Formula; Symmetry; Case; Theory; Remark; Result; expt.
O₉Pb₃SnTi₂; No. 65; -; GGA-PBEsol; -; volume 12.6 Å³ per atom; -
Sr2GaSbO6; P4/mbm; -; GGA-PBEsol; -; heat of formation -2.33 eV/atom; -
Ba₂O₆TiZr; No. 99; +2% strain along [100], no Poisson relaxation; rigid-ion Morse (force field); without LO-TO splitting; top zone-centre optical mode 851 cm^-1; -
MoTi; No. 65; -; PBE+SOC; -; "electronic DOS in a window of about ±0.2 eV centered on the Fermi energy 1.210 states/eV per atom; average Fermi velocity 4.350 10⁵ m/s"; -
ordered Ta₀.₅Nb₀.₅Al₃; No. 123; ε_biax = -0.5% in the (001) plane; MACE-MPA-0 (machine-learned potential); -; volume 15.2 Å³ per atom; -
MgMoN₂; No. 194; -; HSE06 hybrid DFT; -; calculated bandgap 1.57 eV; -
ClMn₂P; No. 160; -; GGA-PBEsol; -; largest local spin magnetic moment μ_spin 3.655 μB; -
HfZrTi2Si4; Pm; +0.75% biaxial strain in the (010) plane; SevenNet-l3i5 (machine-learned potential); -; volume 16.5 Å³ per atom; -
NbO₅Sb; No. 9; ε_biax = -1.6% in the (001) plane; MACE-MPA-0 (machine-learned potential); -; volume 12.2 Å³ per atom; -
ReSTe; No. 187; external pressure of 4 GPa; PBE+D3(BJ); -; volume 18.8 Å³ per atom; ReSTe (F-43m) at ambient pressure: volume = 21.19 Å³/atom (diffraction)
CuSiO3; Pmn21; at 1.5 GPa; DFT-LDA; -; electronic DOS in a window of about ±0.2 eV centered on the Fermi energy 0.332 states/eV per atom; -
TaP; I41md; -; PET-MAD-S 1.6+D3(BJ) (machine-learned potential); -; bulk elastic modulus 181 GPa; bulk modulus = 225 GPa (synchrotron XRD in a diamond anvil cell)
F₅P; No. 194; with the lattice vectors of AsF₅; optB88-vdW; -; electron effective mass 1.13 m_e; -
Cl₄Zr; No. 15; -; PBE+D3(BJ); doubtful; volume 27.6 Å³ per atom; Cl4Zr (P2/c): volume = 27.82 Å³/atom (diffraction)
orthorhombic GeMgN₂; No. 33; +3% strain along [010], no Poisson relaxation; GGA-PBEsol; -; "orientationally averaged effective hole mass (harmonic average) 0.542 m_e; E(ε) − E(0) 8.066 meV per atom; uniaxial tensile stress (negative in compression) 7.370 GPa"; -
C₂TaTi; No. 59; shear strain of +1.5% between the [001] and [100] directions; rev-vdW-DF2; -; "electronic DOS in a window of about ±0.2 eV centered on the Fermi energy 0.296 states/eV per atom; E(ε) − E(0) 1.949 meV per atom; shearing stress (τ) 3.916 GPa"; -